DFT results

crystal & space group & system & theory & remark & result & measured \\
\hline
InGa$_{2}$P$_{2}$As & P3m1, trigonal & - & PET-OMat-S (machine-learned potential) & - & formation energy -0.31 eV per atom & - \\
HgNiCl$_{4}$ & - & 2D sheet & DFT (PBEsol) & - & largest spin moment on one atom 1.423 μB & - \\
Sc$_{2}$GaAl$_{3}$N$_{6}$ & Cm, monoclinic & - & MACE-MPA-0 (machine-learned potential) & - & bulk modulus 212 GPa & - \\
Pb$_{5}$STe$_{4}$ & I4/mmm, tetragonal & [001], [100] shear strain component = +3.38% & DFT (r2SCAN) & - & calculated band gap 0.57 eV & - \\
In$_{2}$GaAl$_{3}$P$_{6}$ & P$\bar{4}$m2, tetragonal & -3% biaxial strain parallel to (110), zero out-of-plane strain & DFT (PBEsol) & - & hole mass (harmonic mean over directions) 0.273 m_e; energy relative to the unstrained cell 23.29 meV/atom; mean in-plane stress, positive in tension -6.044 GPa & - \\
ZnO & F$\bar{4}$3m, cubic & - & revPBE+D3(BJ) & - & volume 12.1 Å³ per atom & ZnO (P63mc): volume 11.90 Å³/atom (293 K, diffraction) \\
Pb$_{2}$ZrTiO$_{6}$ & P4mm, tetragonal & - & DFT (PBEsol) & doubtful & static dielectric constant 128.4 & PbZr0.5Ti0.5O3 (tetragonal perovskite, mainly c-axis oriented, slight rhombohedral content, P4mm): static permittivity 250 (film, along c, 300 K, LCR meter) \\
Cd3P2 & Ia-3 & - & MACE-MPA-0 (machine-learned potential) & - & volume 24.5 Å³ per atom & Cd3P2 (Pn-3m): volume 22.25 Å³/atom (diffraction) \\
Mg2ZrTiO6 & R3 & - & SevenNet-0 (machine-learned potential) & - & bulk modulus 148 GPa & - \\
beta-CuBr & - & - & PBE0 & - & calculated band gap 2.37 eV & CuBr (γ, F-43m): band gap 2.91 eV (298 K, direct) \\
GeSb$_{2}$S$_{4}$ & R3m, rhombohedral & under an applied pressure of 1.5 GPa & hybrid DFT (HSE06) & doubtful: the step to a band edge, which was taken from another method's bands, may not hold here & calculated band gap 0.19 eV & - \\
Sn3CdO4 & - & sheet, on the lattice of Sn3ZnO4 & HSE06@PBE & doubtful & ionization energy 5.94 eV & - \\